First-principles data

When Zr6FeCd5 (space group Immm) (at 6 GPa) is calculated with PBEsol, the cell volume per atom is 19.0 Å^3/atom.

When Nb5Cr4 (space group I4/mmm) is calculated with PBEsol, the cell volume per atom is 14.7 Å^3/atom.

We ran r2SCAN on CrCo3S4 (space group P-43m) (-1% biaxial strain in the (001) plane) and found that its cell volume per atom is 16.2 Å^3/atom.

We ran r2SCAN on Ti3Co13 (space group P-6m2) (at 4 GPa) (remark: doubtful) and found that its cell volume per atom is 11.2 Å^3/atom.

When CuIn3As2S2 (space group P-4m2) is calculated with PET-MAD-S 1.6 (machine-learned potential), the cell volume per atom is 24.7 Å^3/atom.

When Li4CaBi2 (space group R-3m) is calculated with PET-MAD-S 1.6 (machine-learned potential), the cell volume per atom is 23.2 Å^3/atom.

We ran r2SCAN on CaLa2ZrO6 (space group R3) and found that its cell volume per atom is 15.0 Å^3/atom.

When C2H7N3S2 (space group P-1) (at 1 GPa) is calculated with rVV10, the cell volume per atom is 9.4 Å^3/atom.

When TiPdGe (space group P-62m) (+2.4% uniaxial strain along [0001]) is calculated with r2SCAN+SOC, the cell volume per atom is 15.6 Å^3/atom. In experiments on unstrained TiPdGe (P-62m), the volume is 15.52 Å³/atom (293 K, diffraction).

When NiB4 (space group R-3m) (-1.6% biaxial strain in the (0001) plane) is calculated with PET-OMat-S (machine-learned potential), the cell volume per atom is 7.1 Å^3/atom.

We ran SevenNet-l3i5 (machine-learned potential) on Mg2Ti3O8 (space group C2/m) and found that its cell volume per atom is 11.2 Å^3/atom.

When ordered Mg0.25Zn0.75Se0.75Te0.25 (space group P3m1) is calculated with r2SCAN, the cell volume per atom is 25.1 Å^3/atom.

When CAtN (space group R3m) is calculated with PET-MAD-S 1.6+D3(BJ) (machine-learned potential), the cell volume per atom is 26.2 Å^3/atom.

When In2S3 (space group R-3c) (-1% uniaxial strain along [11-20]) is calculated with PBEsol, the cell volume per atom is 21.9 Å^3/atom. When unstrained In2S3 (R-3c) is measured, the volume is 21.83 Å³/atom (diffraction).

We ran r2SCAN on Fe3As (space group Pm-3n) and found that its cell volume per atom is 12.4 Å^3/atom.

When GaIn3N3As (space group P3m1) is calculated with r2SCAN, the cell volume per atom is 17.1 Å^3/atom.

We ran HISS on Ba2SnBi5 (space group I4mm) and found that its cell volume per atom is 34.1 Å^3/atom.

When LaCoGa6 (space group P4/mmm) is calculated with HSE03, the cell volume per atom is 18.1 Å^3/atom.

When KCu4S3 (space group P4/mmm) is calculated with HSE06, the cell volume per atom is 17.7 Å^3/atom.

When Ti4NiAg (space group P4/mmm) is calculated with HSE06, the cell volume per atom is 15.8 Å^3/atom.

We ran r2SCAN+rVV10 on SnPt4SSe9 (space group P3m1) and found that its cell volume per atom is 22.0 Å^3/atom.

We ran r2SCAN on TiCu3 (space group Pm-3m) and found that its cell volume per atom is 13.1 Å^3/atom.

When C10H22Cl4Se2Sn (space group C2/c) (at 2 GPa) is calculated with MACE-MPA-0+D3(BJ) (machine-learned potential), the cell volume per atom is 11.1 Å^3/atom. As measured, C10H22Cl4Se2Sn (C2/c) at ambient pressure has a volume of 11.67 Å³/atom (120 K, diffraction).

We ran PBEsol on Ac2O3 (space group P-3m1) and found that its cell volume per atom is 17.8 Å^3/atom. Experimentally, Ac2O3 (P-3m1) has a volume of 18.16 Å³/atom (diffraction).